compound	space group	case	theory	remark	average volume per atom [Å3/atom]	observed
ZrSiC2	R3m	-	DFT-PBEsol	-	13	-
Cd2Hg2ZnTe5	Imm2	-	PBE+D3	-	34	-
ZrTi3V2N6	Pmm2	+1.6% biaxial strain in the (001) plane	GFN1-xTB (tight binding)	-	9	-
Mn9CdZn2O16	C2	-	PBE+U	-	12	-
ordered Ge0.25Si0.75O2	C2/m	under 6 GPa	DFT-PBEsol	-	8	-
CoWP	Pnma	under 6 GPa	DFT (LDA)	-	11	-
Bi2Os2O7	Fd-3m	+1.5% biaxial strain in the (001) plane	DFT (r2SCAN)	-	13	-
GdRu2Si2	I4/mmm	-	PET-OMat-S (machine-learned potential)	-	17	-
Mo3Mn2Al6	P-1	-	DFT-PBE	-	15	-
BaIr2B2	I4/mmm	-	PET-OMat-S (machine-learned potential)	-	18	-
Pb3FeTa2O9	Cm	-	PBE+U	-	14	-
α′-Ag3In	Pm-3m	under 20 GPa	DFT-PBE	-	16	Ag3In (Pm-3m) at ambient pressure: volume = 17.79 Å³/atom (diffraction)
ordered SnS1.25Se0.75	Cm	under biaxial strain of -1% in the (001) plane	PET-OMat-S (machine-learned potential)	-	25	-
RuNiGe2	P21	under biaxial strain of +3% in the (010) plane	DFT-PBE	-	14	-
ordered PdIn0.5Al1.5	Fmm2	under biaxial strain of -2% in the (100) plane	DFT-PBEsol	-	17	-
ordered Mo0.75W0.25Se2	Imm2	under biaxial strain of +1.2% in the (010) plane	PET-OMat-S+D3(BJ) (machine-learned potential)	-	20	-
Pt3NiSi4	R3	-	MACE-MPA-0 (machine-learned potential)	-	14	-
BaSrTi2O6	R3m	+0.75% biaxial strain in the (0001) plane	rigid-ion Morse (force field)	doubtful	13	-
Mg3ZnO4	P4/mmm	at 10 GPa	DFT (LDA)	-	9	-
ordered InAs0.75Sb0.25	Amm2	-	DFT-PBEsol	-	30	-
MgAl2N2F2	F-43m	-	SevenNet-0 (machine-learned potential)	-	12	-
AgFe11O17	Cm	-	PBE+U	-	13	-
Ba2CeZrO6	P4/mmm	uniaxial strain ε = +2.4% along [110]	DFT-PBEsol	-	16	-
SnGeSi2O8	C2	under biaxial strain of -2% in the (010) plane	DFT (r2SCAN)	-	15	-
Hg5SeTe4	Imm2	-	Stillinger-Weber (force field)	-	33	-
NaSbTe2	P3m1	-	DFT-PBEsol	-	38	-
C	Fd-3m	+0.5% biaxial strain in the (111) plane	r²SCAN+D3(BJ)	-	6	unstrained C (Fd-3m): volume = 5.67 Å³/atom (293 K, diffraction)
LiHV2O6	R3	-	DFT-PBE	-	9	-
Pb2AsTaO6	Amm2	uniaxial strain ε = -2% along [001]	DFT-PBEsol	-	14	-
SrFe2ZrO6	P4/mmm	-	DFT-PBEsol	-	10	-
Ta2C	Pbcn	-	DFT-PBEsol	-	14	Ta2C (P-3m1): volume = 13.77 Å³/atom (293 K, diffraction)
Li2Mg2NP	R3m	-	DFT-PBEsol	-	14	-